FrNa2Ag3Sb2 [R-3m, rhombohedral] by PET-MAD-S 1.6 (machine-learned potential) -> atomic volume 31.8 Å^3/atom
L12 TiCo3 [Pm-3m, cubic], -1.5% biaxial strain in the (110) plane by DFT-LDA -> atomic volume 10.4 Å^3/atom [expt.: unstrained TiCo3 (Pm-3m): volume = 11.38 Å³/atom (diffraction)]
La2NiAs [Pnma, orthorhombic] by HSE12 -> atomic volume 24.8 Å^3/atom
YScTi2V2Ir4 [C222, orthorhombic], -4.5% biaxial strain in the (001) plane by MACE-MPA-0 (machine-learned potential) (remark: doubtful: it relaxed to a cell whose proportions differ from the given one's by over 8%) -> atomic volume 17.7 Å^3/atom
B2 RhAl [Pm-3m], -1% biaxial strain in the (110) plane by r2SCAN meta-GGA -> atomic volume 13.0 Å^3/atom
Fe2Co2Al3Si [P4/mmm] by SevenNet-0 (machine-learned potential) -> atomic volume 11.4 Å^3/atom
AlB5N6 [P3m1], -1.2% biaxial strain in the (10-10) plane by GFN1-xTB (tight binding) -> atomic volume 6.6 Å^3/atom
EuCa2Sn4 [Immm, orthorhombic] by BEEF-vdW -> atomic volume 32.2 Å^3/atom